Calculated properties

Calculations on PbGe3Si2N8 (Pm) (-3.6% uniaxial strain along [010], other dimensions held) with PBE0@PBE yield a calculated smallest direct gap of 3.044 eV.

With HSE06, we obtain for orthorhombic Hf2SnSiO8 (Cmm2) a calculated smallest direct gap of 4.430 eV.

Calculations on rhombohedral YInGa2O6 (R3) with HSE06 yield a calculated smallest direct gap of 4.338 eV.

Calculations on trigonal ZrSnSSe3 (P3m1) (+2.4% biaxial strain in the (0001) plane) with GW (G₀W₀@PBE) yield a calculated smallest direct gap of 1.730 eV.

Calculations on tetragonal perovskite KNbO3 with PW91 yield a calculated smallest direct gap of 2.475 eV.

Calculations on W2MoO9 (Cmmm) (+1.12% shear strain between [001] and [100]) with PBE yield a calculated smallest direct gap of 0.959 eV.

With r2SCAN, we obtain for rhombohedral In3Ga2Al2As7 (R3m) (+0.5% biaxial strain in the (0001) plane) a calculated smallest direct gap of 0.492 eV.

Calculations on orthorhombic HfZr3O8 (Pmm2) (+3% biaxial strain in the (010) plane) with PBE yield a calculated smallest direct gap of 4.149 eV.

Calculations on BaSnF4 (P4/nmm) (+2% uniaxial strain along [110]) with HSE06@PBE yield a calculated smallest direct gap of 4.303 eV.

As measured, K2PdCl4 (P4/mmm) has an optical gap of 1.83 eV (single crystal, 8 K, optical absorption). With HSE06@PBE, we obtain for tetragonal K2PdCl4 (P4/mmm) a calculated smallest direct gap of 3.137 eV.

In the lab, CdTe (P63mc) shows a band gap of 1.47 eV (film, UV-Vis absorption). With HSE06, we obtain for wurtzite CdTe a calculated smallest direct gap of 1.699 eV.

Calculations on rhombohedral SnGeTe2 (R-3m) (+1.2% biaxial strain in the (0001) plane) with PBEsol (remark: doubtful: the gap is so narrow that the bands may be crossed or inverted) yield a calculated smallest direct gap of 0.156 eV.